DFT results

rev-vdW-DF2 gives HfSiC2 in R3m (remark: doubtful) a hole effective mass (harmonic mean over directions) of 1.286 m_e.
PET-OMAD-S (machine-learned potential) gives GaAlN2 in P3m1 an average volume per atom of 11 Å^3/atom.
PBEsol gives RuCuTi2 in P4/mmm (in the RuCuAl2 lattice) a ρ(300 K) of 35 micro-ohm cm.
vdW-DF2 gives PtCu in P63/mmc an average volume per atom of 17 Å^3/atom.
r²SCAN gives AlB2-type TaB2 in P6/mmm (at 8 GPa) a ρph(300 K) in the ab plane of 9.574 micro-ohm cm, a 300 K lattice-scattering resistivity along c of 9.461 micro-ohm cm, an electron-phonon interaction constant lambda of 0.951 and a conduction-electron mean free path at 300 K of 6.603 nm. As measured, TaB2 (P6/mmm) at ambient pressure has a resistivity of 14 μΩ cm (295 K, handbook value). As measured, TaB2 (hexagonal, P6/mmm) at ambient pressure has a resistivity of 37 μΩ cm.
LDA predicts that CdZnSSe in P3m1 has a formation energy of -0.7 eV atom⁻¹.
TPSS predicts that tetragonal SrC2 in I4/mmm (+2% uniaxial strain along [110]) has a strain-induced change in total energy of 1.846 meV/atom and a stress along the uniaxial loading direction (positive for tension) of 1.546 GPa.
PBEsol predicts that Al in Fm-3m (+1.5% biaxial strain in the (001) plane) (remark: doubtful: the k-mesh, or the interpolation on it, may be too coarse) has a D_calc of 2.712 g/cm³, a mean nearest-neighbor separation of 2.848 Å, a smallest first-neighbour distance of aluminum of 2.848 Å, a maximum first-shell Al–neighbour separation r_max of 2.881 Å and an ε⊥ (normal to the (001) plane) of -0.880 %. In experiments on unstrained Al (fcc, Fm-3m), the density is 2.71 g/cm³ (293 K).